Calculated properties

Within DFT (r2SCAN), AgCuHgGeS4 [I-4] is found to have a V/N of 21 Å^3/atom.

perovskite CaTcO3 was studied in DFT (PBEsol), where its maximum local moment m_max equals 1.18 μ_B, its μ_0M equals 0.00 T and its energy by which FM order is favored over the best competing order equals -201 meV per magnetic atom.

Within DFT (r2SCAN), MnPtSb [F-43m] is found to have a V/N of 20 Å^3/atom. In experiments on MnPtSb (F-43m), the volume is 19.86 Å³/atom (diffraction).

HgIn2Te2 [P2_1/m] was studied in r2SCAN+rVV10, where its theoretical density equals 7.55 g cm⁻³, its energy relative to the most stable decomposition products equals 86 meV per atom, its cohesion energy equals 2.47 eV atom⁻¹ and its density of states at the Fermi level equals 0.35 per eV per atom.

Within DFT (r2SCAN), the (001) face of Ba4Zn3Al [Pmm2] is found to have an E_ad (intact NH3, r2SCAN) of -0.54 eV.

Sc2Ge [Pnma] was studied in r2SCAN+rVV10, where its calculated bandgap energy equals 0.0 eV.

Within r2SCAN+rVV10, a neutral Te vacancy in La3SbTe2 [Immm] is found to have a M_tot(with vacancy) − M_tot(pristine) of 0.00 μ_B.

Within r2SCAN+DMFT at 300 K with U = 6.6 eV and a fixed double counting, Fe5B3 [I4/mcm] (u: 6.6, double counting: fixed, kelvin: 300) is found to have a proportion of states on the magnetic ions at the poorer edge of the DMFT band gap, defined as 0 if the gap is absent or set by a broad band of 0.00 %.

monoclinic TaTe2 [C2/m] was studied in r2SCAN+rVV10, where its shear modulus G equals 26 GPa and its modulus of elasticity equals 65 GPa.

Within DFT (r2SCAN), Pd4Ag3 [Immm] is found to have a V/N of 16 Å^3/atom.

Within r2SCAN+rVV10, ReO3-type ScF3 is found to have a calculated bandgap energy of 7.0 eV.

The (210) surface of HfCoGe [Pnma] (slab: large) was studied in DFT (r2SCAN), where its adsorption energy E_ads of F at the r2SCAN level equals -2.103 eV.

The (211) surface of Ta2NbIr [Fm-3m] was studied in DFT (r2SCAN), where its surface energy per unit area equals 3.0 J m⁻².

A neutral tellurium vacancy in Y4SiTe3 [Cmmm] was studied in r2SCAN+rVV10, where its M_tot(with vacancy) − M_tot(pristine) equals 0.00 μ_B.

The (001) face of Ba4BiS2 [Cmcm] was studied in r2SCAN+rVV10, where its surface energy per unit area equals 0.6 J m⁻².

β-HgCrO4 was studied in hybrid DFT (HSE06), where its calculated smallest valence-to-conduction band separation at the same k-point equals 2.73 eV and its calculated electronic band gap E_g with SOC included equals 2.69 eV.